PBEsol run on hexagonal CaNi3Si2 (No. 191), -1% isotropic strain within the (10-10) plane finished: volume per atom = 13.5 Å3/atom
PET-OMat-S (machine-learned potential) run on orthorhombic MoRu5 (No. 65), -1% isotropic strain within the (001) plane finished: volume per atom = 14.0 Å3/atom
PBEsol run on rhombohedral Sr3B2O6 (No. 167) finished: volume per atom = 13.3 Å3/atom; vs measured: volume 13.48 Å³/atom (diffraction)
PET-OMat-S (machine-learned potential) run on rhombohedral Au2CuSb4 (No. 166) finished: volume per atom = 24.2 Å3/atom
HSE06+D3 run on triclinic BiTe2Br4 (No. 2) finished: volume per atom = 37.8 Å3/atom
MACE-MPA-0 (machine-learned potential) run on orthorhombic ordered In0.4Ga0.6P (No. 44), +0.8% isotropic strain within the (100) plane finished: volume per atom = 23.4 Å3/atom
r2SCAN run on Sc2TiC2 (C2/m) finished: volume per atom = 14.6 Å3/atom
PET-OMAD-S+D3(BJ) (machine-learned potential) run on monoclinic ordered Cu2Hf0.5Zr0.5Se3 (No. 6), ε_[010] = -1.6%, uniaxial finished: volume per atom = 19.2 Å3/atom
PBEsol run on hexagonal TaSiSe2 (No. 194) finished: volume per atom = 20.5 Å3/atom
r2SCAN+D3(BJ)-ATM run on β-Lu2Si2O7, P = 4.5 GPa finished: volume per atom = 12.1 Å3/atom; vs measured: Lu2Si2O7 (C2/m) at ambient pressure: volume 12.51 Å³/atom (293 K, diffraction)
PBEsol run on TiNbS4 (C2/m) finished: volume per atom = 20.9 Å3/atom
PBEsol run on ScTi2VO6 (R3), R3 order with 62% unlike pairs (remark: doubtful) finished: volume per atom = 10.5 Å3/atom
PET-OMat-S (machine-learned potential) run on tetragonal U2Pt2Sn (No. 127) finished: volume per atom = 22.1 Å3/atom
SevenNet-l3i5 (machine-learned potential) run on Heusler FeCo2Ge, -1% isotropic strain within the (110) plane finished: volume per atom = 11.7 Å3/atom
PET-OMat-S (machine-learned potential) run on Na3InCl6 (R3), at 4 GPa finished: volume per atom = 22.9 Å3/atom
PET-MAD-S 1.6 (machine-learned potential) run on hexagonal MgCuSe2 (No. 187) finished: volume per atom = 22.0 Å3/atom
N12 run on trigonal Hf2Co3Si4 (No. 164) finished: volume per atom = 14.6 Å3/atom
OFR2 run on tetragonal CoNiP (No. 129), -1.5% isotropic strain within the (100) plane finished: volume per atom = 10.5 Å3/atom
PBEsol run on trigonal CsScMnI6 (No. 149), +3% isotropic strain within the (0001) plane finished: volume per atom = 45.8 Å3/atom
PET-OMAD-S (machine-learned potential) run on trigonal KLi2LaBi2 (No. 164) finished: volume per atom = 30.2 Å3/atom
PET-OMat-S (machine-learned potential) run on tetragonal Sc5Ag4Cd (No. 123) finished: volume per atom = 20.7 Å3/atom
PBEsol run on monoclinic Cu2ZnSiSSe3 (No. 9) finished: volume per atom = 20.0 Å3/atom
SevenNet-l3i5 (machine-learned potential) run on tetragonal Na2Sc2As2O (No. 139), ε_[001] = +1.2%, uniaxial finished: volume per atom = 20.3 Å3/atom
EAM (force field) run on orthorhombic Ta2Ni5Pd5 (No. 47), ε_[010] = -1%, uniaxial finished: volume per atom = 13.8 Å3/atom
r2SCAN run on monoclinic Cd5Sn2S7 (No. 12), P = 2 GPa finished: volume per atom = 21.0 Å3/atom
rev-vdW-DF2 run on La2PBr2 (P-3m1) finished: volume per atom = 31.2 Å3/atom
PET-OMAD-S (machine-learned potential) run on Sr2GePtO6 (Fm-3m) finished: volume per atom = 11.7 Å3/atom
r2SCAN run on monoclinic NbWGe2Si2 (No. 12), +1.6% isotropic strain within the (001) plane finished: volume per atom = 15.1 Å3/atom
r2SCAN+rVV10 run on hexagonal ZrMoS2Te2 (No. 187) finished: volume per atom = 24.0 Å3/atom
optPBE-vdW run on triclinic C10H6N2O4 (No. 2), P = 1.5 GPa finished: volume per atom = 9.4 Å3/atom; vs measured: C10H6N2O4 (P-1) at ambient pressure: volume 10.78 Å³/atom (diffraction)
r2SCAN run on orthorhombic Cr2Ir3Pt3 (No. 69) finished: volume per atom = 14.2 Å3/atom
PET-MAD-S 1.6 (machine-learned potential) run on cubic ordered Zr0.5Ti0.5Ir3 (No. 225) finished: volume per atom = 14.9 Å3/atom